| crystal | symmetry | system | theory | volume [Å^3/atom] | measured |
|---|---|---|---|---|---|
| monoclinic C6H9TlF3NO | No. 14 | - | HSE06+D3(BJ) | 10.1 | - |
| monoclinic MgAg2SnTe3Se | No. 8 | - | PBEsol | 31.1 | - |
| Ca2NdRuO6 | Fm-3m | - | SevenNet-l3i5 (machine-learned potential) | 14.9 | - |
| Ti2Ru2CoCuAl2 | P-4m2 | - | PET-OMat-S (machine-learned potential) | 13.6 | - |
| rhombohedral ordered Ba0.5Sr0.5TiO3 | No. 160 | - | r2SCAN | 12.5 | - |
| Cr4CoNiB4 | Pmmm | -1% biaxial strain in the (100) plane | MACE-MPA-0 (machine-learned potential) | 8.6 | - |
| tetragonal ordered ZrNbTa2Si0.5Ge1.5 | No. 107 | -0.8% axial strain in the [001] direction | PET-OMAD-S (machine-learned potential) | 17.3 | - |
| orthorhombic Fe5Ni4Si3 | No. 44 | - | SevenNet-0 (machine-learned potential) | 11.2 | - |
| monoclinic InGa6N4Sb3 | No. 8 | - | PBEsol | 18.1 | - |
| rhombohedral VB2 | No. 166 | - | PBEsol | 8.2 | VB2 (P6/mmm): volume 7.82 Å³/atom (diffraction) |
| orthorhombic ordered TaGa0.75Al0.25 | No. 25 | +0.5% axial strain in the [001] direction | HISS+SOC | 16.1 | - |
| hexagonal TiNb2 | No. 194 | - | rMS-RPBEl | 18.5 | - |
| HfSnSe4 | P-1 | P-1 order with 50% unlike pairs | r2SCAN+D3(BJ) | 26.3 | - |
| Zn2InPN4 | I-4 | - | optB88-vdW | 12.0 | - |
| Ag2CuPTe4 | I-4 | - | PBEsol | 27.8 | - |
| monoclinic C14H8S6 | No. 14 | at p = 3 GPa | PET-OMat-S+D3(BJ) (machine-learned potential) | 11.1 | C14H8S6 (P21/c) at ambient pressure: volume 13.42 Å³/atom (298 K, diffraction) |